Simulation summary

Al3P2As (P3m1), +0.75% biaxial strain in the (0001) plane by DFT-r2SCAN => lattice parameter a 3.946 Å, c-axis lattice parameter 9.561 Å, calculated density 2.805 g/cm3, average nearest-neighbour interatomic distance 2.386 Å, shortest center-to-vertex distance in the Al coordination polyhedron 2.370 Å, distance from aluminum to the furthest atom in its first coordination sphere 2.454 Å
Sr2Cu2HfSe5 (C2/m) by DFT-PBEsol => lattice parameter a 13.37 Å, lattice constant b 3.982 Å, c-axis lattice parameter 9.351 Å, calculated density 6.493 g/cm3, average nearest-neighbour interatomic distance 2.541 Å, conventional unit-cell parameter β 115.8 deg
monoclinic Pd3Sn4 (C2/m) by DFT-r2SCAN => lattice parameter a 12.72 Å, lattice constant b 4.231 Å, c-axis lattice parameter 5.524 Å, calculated density 9.148 g/cm3, average nearest-neighbour interatomic distance 2.711 Å, conventional unit-cell parameter β 104.2 deg
tetragonal LaAg2Al2 (I4/mmm), under 6 GPa pressure by DFT-r2SCAN => lattice parameter a 4.427 Å, c-axis lattice parameter 10.29 Å, calculated density 6.730 g/cm3, average nearest-neighbour interatomic distance 2.706 Å, shortest center-to-vertex distance in the Al coordination polyhedron 2.502 Å, distance from aluminum to the furthest atom in its first coordination sphere 2.578 Å
HfS2 (R-3m), at 1.5 GPa by HSE06+D3 => lattice parameter a 3.596 Å, c-axis lattice parameter 17.64 Å, calculated density 6.120 g/cm3, average nearest-neighbour interatomic distance 2.524 Å, shortest center-to-vertex distance in the Hf coordination polyhedron 2.524 Å, distance from hafnium to the furthest atom in its first coordination sphere 2.524 Å; vs expt.: HfS2 (hexagonal, P-3m1) at ambient pressure: density = 6.03 g/cm³ (theoretical density)
Ba2HfS4 (I4/mmm) by DFT-PBEsol => lattice parameter a 4.891 Å, c-axis lattice parameter 15.55 Å, calculated density 5.190 g/cm3, average nearest-neighbour interatomic distance 2.641 Å; vs expt.: a = 4.834, c = 15.842 Å (powder X-ray diffraction)
Cd3Hg2Zn3S8 (P3m1), -2% biaxial strain in the (0001) plane by DFT-HSE06 => lattice parameter a 3.956 Å, c-axis lattice parameter 27.03 Å, calculated density 5.399 g/cm3, average nearest-neighbour interatomic distance 2.431 Å, shortest center-to-vertex distance in the Cd coordination polyhedron 2.499 Å, distance from cadmium to the furthest atom in its first coordination sphere 2.530 Å
K2CuBr (Cmcm) by DFT-r2SCAN => lattice parameter a 4.807 Å, lattice constant b 26.37 Å, c-axis lattice parameter 4.427 Å, calculated density 2.623 g/cm3, average nearest-neighbour interatomic distance 3.038 Å